Computed values

Cd3STe2 (I-4m2), +2% biaxial strain in the (100) plane / HSE06 / computed band gap E$_g$ 1.16 eV
ScAlO3 (R3m) / PBE / lowest zone-center optical phonon frequency (negative if imaginary) 199.1 cm^-1 / mean electronic dielectric constant ε$_∞$ 4.063 / n$_∞$ (orientational average) 2.016 / refractive index difference n$_e$ − n$_o$ -0.113
strontium nickel molybdenum oxide Sr$_3$Ni$_2$MoO$_9$ (P6$_3$/mmc) / r2SCAN / largest on-site spin moment 1.080 Bohr magnetons
In$_7$P$_5$As$_2$ (R3m), +0.5% biaxial strain in the (0001) plane / PBE+D3(BJ) / ΔE vs. the undeformed cell 0.525 meV per atom / avg. in-plane stress (+ = tension) 0.624 GPa
BN (P-6m2), +0.5% uniaxial strain along [11-20] / GFN1-xTB (tight binding) / ΔE vs. the undeformed cell 0.550 meV per atom / applied uniaxial stress (σ > 0 for tension) 3.807 GPa
Ruddlesden–Popper Ba$_3$Zr$_2$O$_7$ / r2SCAN / computed direct gap E$_g$,dir 3.832 eV
titanium germanide TiGe (P6$_3$/mmc), started as NiAs type / PET-OMAD-S (machine-learned potential) / formation energy -0.46 eV atom⁻¹
InAlN2 (P3m1) / PBE / computed direct gap E$_g$,dir 0.479 eV [observed: Al0.5In0.5N (alloy, wurtzite, P63mc): optical gap 2.56 eV (film, sputtered on sapphire, degenerate n-type 10^20-10^21 cm-3, Burstein-Moss shifted)]
TiPt2NiSi4 (Pm), +2% uniaxial strain along [010], other dimensions held / PBE / average nearest-neighbor distance ⟨d$_{NN}$⟩ 2.437 Å / shortest Pt–neighbor distance in the first coordination shell 2.433 Å / longest Pt–X distance (X = first-shell neighbor) 3.014 Å
intermetallic ScMn$_4$Al$_8$ (I4/mmm) / PBE / mean atomic volume 14.2 Å³/atom [observed: volume 14.99 Å³/atom (diffraction)]
lutetium niobium oxide LuNbO$_4$ (P$\bar{4}$m2), at 20 GPa / PBE / mean atomic volume 10.4 Å³/atom
cubic Na$_2$WO$_4$, -3% uniaxial strain along [111] / CHGNet 0.3.0 (machine-learned potential) / ΔE vs. the undeformed cell 1.895 meV per atom / applied uniaxial stress (σ > 0 for tension) -1.360 GPa
cadmium fluoride CdF$_2$ (P3$_1$21) / r2SCAN / computed band gap E$_g$ 2.83 eV [observed: CdF2 (Fm-3m): band gap 8.0 eV (approximate)]
Mo$_2$O$_3$S$_3$ (C2/m), at 7.5 GPa / PBEsol / a-axis length 8.322 Å / b-axis length 9.163 Å / unit-cell parameter c 3.712 Å / theoretical density 3.943 g/cc / average nearest-neighbor distance ⟨d$_{NN}$⟩ 2.021 Å / shortest O–neighbor distance in the first coordination shell 1.851 Å
beta-PbO (Pbcm), +2.25% shear strain between [001] and [100] / HSE06@PBE / computed direct gap E$_g$,dir 3.086 eV [observed: unstrained PbO (P4/nmm): smallest direct gap 2.84 eV (300 K, optical absorption)]
full-Heusler Co$_2$FeSi / PBEsol / average v$_F$ 2.819 10⁵ m/s / elastic constant C$_{11}$ 283.2 GPa / elastic constant C$_{12}$ 197.2 GPa / elastic constant C$_{44}$ 144.8 GPa / largest on-site spin moment 2.726 Bohr magnetons [observed: ordered moment 2.6 μB (L2_1 full Heusler, for Fe, 300 K, XMCD at L2)]
WSeTe, 2D form, -1.2% biaxial strain in its plane / r2SCAN+rVV10 / electron affinity (EA) 3.46 eV
lanthanum oxide La$_2$O$_3$ (Pnma) / LDA / computed band gap E$_g$ 2.44 eV [observed: La2O3 (P-3m1): band gap 5.4 eV]
GaBAs$_2$ (R3m), +2% biaxial strain in the (10-10) plane / HSE06 (remark: doubtful: the step to a band edge, which was taken from another method's bands, may not hold here) / computed band gap E$_g$ 0.62 eV
hR3-CaSi$_2$, +2.4% biaxial strain in the (0001) plane / PET-OMat-S (machine-learned potential) / lowest zone-center optical phonon frequency (negative if imaginary) 151.0 cm^-1
cesium gold aluminum chloride Cs$_2$AuAlCl$_6$ (Pmn2$_1$), at 4 GPa / PET-OMat-S (machine-learned potential) / mean atomic volume 25.7 Å³/atom
barium cadmium vanadium oxide BaCdVO$_4$ (I4mm) / LDA / formation energy -2.36 eV atom⁻¹
ordered W$_{0.5}$Mo$_{0.5}$Se$_{1.5}$Te$_{0.5}$ (P3m1) / LDA / computed direct gap E$_g$,dir 1.319 eV
niobium rhenium silicide NbReSi$_4$ (C2/m) / PET-OMAD-S (machine-learned potential) / mean atomic volume 13.6 Å³/atom
rocksalt NaBr, at 1.5 GPa / RPBE / mean atomic volume 27.4 Å³/atom [observed: NaBr (Fm-3m) at ambient pressure: volume 26.65 Å³/atom (305 K, diffraction)]
lead titanium tin oxide Pb$_2$TiSnO$_6$ (P4mm), -1% uniaxial strain along [110] / rVV10 / ΔE vs. the undeformed cell 0.698 meV per atom / applied uniaxial stress (σ > 0 for tension) -1.469 GPa
Ta$_4$NbWCN$_5$ (Pm), +1.5% uniaxial strain along [010] / SevenNet-0 (machine-learned potential) / ΔE vs. the undeformed cell 2.626 meV per atom / applied uniaxial stress (σ > 0 for tension) 4.830 GPa
Sc$_2$InB$_2$N$_5$ (R$\bar{3}$m) / PBE (remark: doubtful: it includes the strain energy of another functional's geometry) / formation energy -0.01 eV atom⁻¹
Si3C5, sheet / PBE (remark: doubtful) / electron affinity (EA) 4.16 eV
potassium copper manganese fluoride K$_2$CuMnF$_6$ (Fm$\bar{3}$m) / PW91 / net magnetic moment μ 0.40 Bohr magnetons per atom
AlB5N6 (P3m1) / r2SCAN+D3(BJ)-ATM+SOC / formation energy -0.94 eV atom⁻¹
ordered AlP$_{0.5}$Sb$_{0.5}$ (R3m), -1% biaxial strain in the (0001) plane / r2SCAN+rVV10 / mean atomic volume 24.2 Å³/atom